Computed values

Experimentally, TiOBr (Pmmn) has a band gap of 2.0 eV (single crystal, transmittance edge). titanium oxybromide [Pmmn, orthorhombic] (using the Hubbard-U-corrected r2SCAN-rVV10 structure) was studied in G0W0 from HSE06, where its calculated bandgap energy equals 2.8 eV. As measured, CdTe (F-43m) has a band gap of 1.5 eV (bulk). zinc blende cadmium telluride [F-43m, cubic] (after r2SCAN+rVV10 structural relaxation) was studied in CAM-B3LYP, where its calculated bandgap energy equals 3.8 eV. As measured, Tl2S (R3) has a band gap of 1.12 eV (anti-CdI2-type superstructure, optical absorption). carlinite (thallous sulfide) (after r2SCAN+rVV10 structural relaxation) was studied in PBE0, where its calculated bandgap energy equals 1.9 eV. When Ag5SbS4 (Cmc21) is measured, the band gap is 1.62 eV (stephanite, powder, diffuse reflectance spectroscopy). Within HSE06, Ag5SbS4 [Cmc21, orthorhombic] (r²SCAN-relaxed geometry) is found to have a calculated bandgap energy of 1.6 eV.